Crystal	Space group	observed	Functional	Average volume per atom [Å3/atom]
rhombohedral Bi1 O3 Sr1	R-3, No. 148	Bi1 O3 Sr1 (P21/c): volume = 15.38 Å³/atom (diffraction)	MACE-MPA-0 (machine-learned potential)	16.2